DFT results

MoAlB MAB phase by DFT (PBEsol) -> ΔE_f -0.49 eV atom⁻¹ [lab value: formation enthalpy -132 kJ/mol (layered orthorhombic MoAlB, ceramic, 298 K, thermal analysis and calorimetry with literature data for MoB and Al)]